Calculated properties

Calculations on Bi₂S₂Se in R3̄m, rhombohedral with PET-MAD-S 1.6+D3(BJ) (machine-learned potential) (remark: without LO-TO splitting) yield a highest zone-center phonon of 262 cm⁻¹.
With r²SCAN, we obtain for Al2CO in P-4m2 (remark: without LO-TO splitting) a highest zone-center phonon of 817 cm⁻¹.
Calculations on Pb3Sn3SeS5 in Cm (-0.75% biaxial strain in the (100) plane) with PBEsol (remark: without LO-TO splitting) yield a highest zone-center phonon of 224 cm⁻¹.
With r²SCAN, we obtain for Sr₄S₃O in C2/m, monoclinic (remark: without LO-TO splitting) a highest zone-center phonon of 310 cm⁻¹.
Calculations on V5Pt in Cmmm with SevenNet-l3i5 (machine-learned potential) (remark: without LO-TO splitting) yield a highest zone-center phonon of 267 cm⁻¹.
With N12, we obtain for MgHg4STe4 in Imm2 (-3% uniaxial strain along [001], other dimensions held) (remark: without LO-TO splitting) a highest zone-center phonon of 315 cm⁻¹.
With PET-OMat-S (machine-learned potential), we obtain for Cu3Ga in Fm-3m (remark: without LO-TO splitting) a highest zone-center phonon of 208 cm⁻¹.
With PBEsol+D3, we obtain for B3 MgSe (biaxially strained by +2.25% in the (111) plane, cell otherwise fixed) (remark: without LO-TO splitting) a highest zone-center phonon of 269 cm⁻¹.
With HSE06, we obtain for MgAl₂Se₄ in I4̄, tetragonal (remark: without LO-TO splitting) a highest zone-center phonon of 377 cm⁻¹.
With SevenNet-l3i5 (machine-learned potential), we obtain for RuPtNiAl₃ in P4mm, tetragonal (remark: without LO-TO splitting) a highest zone-center phonon of 341 cm⁻¹.
With PBEsol, we obtain for SnPbGe₄ in Imm2, orthorhombic (+4.5% shear deformation between [010] and [100]) (remark: without LO-TO splitting) a highest zone-center phonon of 268 cm⁻¹.
With PBEsol, we obtain for Hf₄Au₄InGa₃ in P4̄3m, cubic (at 1 GPa) (remark: without LO-TO splitting) a highest zone-center phonon of 197 cm⁻¹.
Calculations on CdGeP₂ chalcopyrite (+1% equibiaxial strain in (001)) with PBEsol (remark: without LO-TO splitting) yield a highest zone-center phonon of 374 cm⁻¹.
In experiments on unstrained AlB2 (hexagonal AlB2-type, P6/mmm), the highest zone-centre phonon is 980 cm⁻¹ (Raman scattering). Calculations on AlB₂ in P6/mmm, hexagonal (+2.4% [112̄0] uniaxial strain, lateral dimensions fixed) with HSE06 (remark: doubtful; without LO-TO splitting) yield a highest zone-center phonon of 997 cm⁻¹.
Calculations on CdZn3Se4 in R3m with PET-OMat-S (machine-learned potential) (remark: without LO-TO splitting) yield a highest zone-center phonon of 224 cm⁻¹.
With HSEsol, we obtain for MoTi in Pm3̄m, cubic (remark: without LO-TO splitting) a highest zone-center phonon of 253 cm⁻¹.
Calculations on Zn5Tl2S8 in I-4m2 with PBEsol (remark: without LO-TO splitting) yield a highest zone-center phonon of 319 cm⁻¹.
Calculations on Ga₂Se₂Te in I4₁md, tetragonal (biaxially strained by -4.5% in the (110) plane, cell otherwise fixed) with HSE06 (remark: without LO-TO splitting) yield a highest zone-center phonon of 300 cm⁻¹.
Calculations on Sr3ZnO in Pm-3m with PBEsol (remark: without LO-TO splitting) yield a highest zone-center phonon of 225 cm⁻¹.
With PBEsol, we obtain for TaPt₅ in C2/m, monoclinic (biaxially strained by +3% in the (001) plane, cell otherwise fixed) (remark: without LO-TO splitting) a highest zone-center phonon of 161 cm⁻¹.
Calculations on Rh₂In₂Sn in P3̄m1, trigonal with PET-MAD-S 1.6 (machine-learned potential) (remark: without LO-TO splitting) yield a highest zone-center phonon of 190 cm⁻¹.
Calculations on RbK₂H₂F in I4/mmm, tetragonal (+0.75% equibiaxial strain in (001)) with r²SCAN (remark: without LO-TO splitting) yield a highest zone-center phonon of 765 cm⁻¹.
With r2SCAN+D3(BJ), we obtain for Sb₂Se₂Te in R3m, rhombohedral (+2.4% [11̄00] uniaxial strain, lateral dimensions fixed) (remark: without LO-TO splitting) a highest zone-center phonon of 191 cm⁻¹.
Calculations on ZrNbV₄ in F4̄3m, cubic with PBEsol (remark: without LO-TO splitting) yield a highest zone-center phonon of 310 cm⁻¹.